First-principles data

Task: estimate the PET-OMat-S (machine-learned potential) result for Ir4ScSm in F-43m, #216.
Answer: lowest zone-centre optic mode frequency (negative when imaginary) 32.10 cm-1

Task: estimate the PBE+D3(BJ) result for MgZnO2 in P3m1.
Answer: heat of formation -2.12 eV/atom

Task: estimate the MACE-MPA-0 (machine-learned potential) result for Cd2CuGaSe4 in Cm, #8.
Answer: compression modulus 44 GPa

Task: estimate the PBEsol result for InN2Sc in P-4m2, #115.
Answer: unit-cell parameter a 3.500 Å, lattice parameter c 4.846 Å, density ρ 5.253 g/cm^3, average nearest-neighbor distance 2.110 Å, shortest center-to-vertex distance in the In coordination polyhedron 2.166 Å and longest In–X distance (X = first-shell neighbor) 2.166 Å

Q: What does LDA give for Mg5Se6Te2Zn3 in P1, #1 (50% unlike-species pairs, P1 ordering)?
A: The heat of formation is -0.90 eV/atom.

Task: estimate the rigid-ion Morse (force field) result for Zr3GeO8 in Amm2.
Answer: average volume per atom 10.8 Å³/atom
Experimentally, Zr3GeO8 (I-42m) has a volume of 10.91 Å³/atom (diffraction).

Q: What does PBE give for In2TeS in P4/mmm?
A: The heat of formation is -0.37 eV/atom.

Q: What does rev-vdW-DF2 give for MoS2TaTe2 in P3m1, #156?
A: The density of states N(E) averaged over approximately E_F ± 0.2 eV is 0.589 states/eV per atom.

Q: What does r²SCAN give for S5SbTa in I4mm, #107 (remark: doubtful: it includes the strain energy of another functional's geometry)?
A: The heat of formation is -0.09 eV/atom.

Task: estimate the PBE result for 2H-gold (+1.6% biaxial strain in (11-20), no Poisson relaxation) (remark: doubtful).
Answer: density of states N(E) averaged over approximately E_F ± 0.2 eV 0.312 states/eV per atom and strain energy 6.827 meV/atom

Task: estimate the PBEsol result for Cd2SeTe in R3m, #160.
Answer: average volume per atom 31.2 Å³/atom

Task: estimate the PBE result for Ru2IrNiSi8 in R3m.
Answer: density ρ 6.312 g/cm^3, average nearest-neighbor distance 2.412 Å, unit-cell parameter a 3.887 Å, lattice parameter c 40.87 Å and Ir-site bond length averaged over the 8 nearest neighbours 2.467 Å